DFT results

optB86b-vdW gives V6Ni16Si7 G-phase (remark: doubtful: it includes the strain energy of another functional's geometry) an enthalpy of formation of -0.46 eV atom⁻¹.
RPBE gives a neutral vacant P site (Va_{P}) (site 3 of 5) in Al6P5As (Pm) (24 atoms per supercell, pure elements as reference) (remark: doubtful: it includes the strain energy of another functional's geometry) a ΔE_f of 3.81 eV.
PBEsol+D3(BJ) gives a neutral Sb-on-Bi antisite (site 3 of 3) in Bi3SbTe6 (Cm) (30-atom cell, from the pure elements) (remark: doubtful: it includes the strain energy of another functional's geometry) a ΔE_f of 0.30 eV.
DFT (PBEsol) predicts that NaLi6Sc (R-3m) has a volume of 22.2 Å^3/atom.
DFT (PBE) predicts that ordered MgAl1.5In0.5S4 (R-3m) has an average electron effective mass of 0.35 m₀.
PET-OMat-S (machine-learned potential) gives ordered CsSn2Cl2.5Br2.5 (Cm) an enthalpy of formation of -1.34 eV atom⁻¹.
DFT (PBE) gives TaZrCN (P3m1) an electronic DOS in a window of about ±0.4 eV centered on the Fermi energy of 0.609 states/eV per atom.
DFT (PBE) gives ordered Ba2Zr0.5Ti0.5SnO6 (I4/mmm) a volume of 14.3 Å^3/atom.
DFT (PBE) predicts that ZrTaVSi6 (P2) has a volume of 14.8 Å^3/atom.
DFT (PBEsol) gives a (111)-oriented film of Ag (~7 Å thick, outermost Ag replaced by Fe) a net spin moment of 2.12 μB/atom.
DFT (PBE) gives Cu2CdTiS4 (I-42m) an average electron effective mass of 0.82 m₀.
DFT (PBEsol) gives Zn5S3Te2 (C2) a calculated band-gap energy of 1.48 eV.
In the lab, Sb2Te3 (R-3m) shows a volume of 31.24 Å³/atom (diffraction). PBE+D3(BJ) predicts that Sb2Te3 (R-3m) has a volume of 31.4 Å^3/atom.
DFT (PBEsol) gives HfZrTiGeO8 (I-4) a density of 6.884 g/cm³, an avg. NN distance r_NN of 1.867 Å, an a of 4.899 Å, a lattice parameter c of 10.42 Å, a Ti–neighbour distance averaged over the 4 closest atoms of 1.853 Å and a Ge–neighbour distance averaged over the 4 closest atoms of 1.777 Å.
WC gives a neutral vacancy (Va_{Pt}) in Pt (Fm-3m) (27-atom supercell) an electronic DOS in a window of about ±0.4 eV centered on the Fermi energy of 1.473 states/eV per atom.
DFT (PBE) gives CdInGaO4 (Imma) an enthalpy of formation of -1.53 eV atom⁻¹.
DFT (PBEsol) gives AgZn (R-3m) an electronic DOS in a window of about ±0.4 eV centered on the Fermi energy of 0.275 states/eV per atom.
DFT (PBEsol) predicts that a neutral vacant vanadium site (Va_{V}) (site 1 of 2) in YInV2O8 (I-4) (24 atoms per supercell, pure elements as reference) has a ΔE_f of 15.32 eV.
DFT (PBEsol) gives Ti replacing Re (Ti_{Re}) in ReFe3 (P63/mmc) (doped with 25% titanium) an electronic DOS in a window of about ±0.4 eV centered on the Fermi energy of 1.221 states/eV per atom, a spin polarisation of the electronic states near the Fermi level of -15.89 %, a total spin magnetic moment of the cell of 4.408 μB and a highest spin magnetic moment among all atomic sites of 0.533 μB.
PBE+D3(BJ) gives a neutral vacant Se site (Va_{Se}) (site 3 of 4) in TiSn3S4Se4 (P3m1) (36-atom supercell) an average outward relaxation of the first-neighbor shell around the defect of 0.005 Å and a maximum change in position of a host atom of 0.648 Å.
PET-OMAD-S (machine-learned potential) gives Zn3SeTe2 (P3m1) a lowest zone-centre optic mode frequency (negative when imaginary) of 38.25 cm-1.
PBE+D3 gives a nanosheet of rhombohedral InSe (N = 2 layers) an E_vac − E_VBM of 5.62 eV.
DFT-LDA predicts that a (001)-oriented film of ZnF2 (ca. 8 Å thick) has an E_vac − E_VBM of 7.91 eV.
Measurements on Sn3N4 (Fd-3m) find a Vickers hardness of 11 GPa (load 1 N). DFT (PBE) gives β-Sn3N4 (P63/m) an elastic tensor component C44 of 33.16 GPa, a polycrystalline Poisson's ratio ν (Hill average) of 0.355, an empirical-model Hv of 5.201 GPa, a polycrystalline longitudinal sound velocity of 5.184 km s⁻¹, a shear sound speed (polycrystalline) of 2.459 km s⁻¹ and a θ_D from the mean sound velocity of 319.3 K.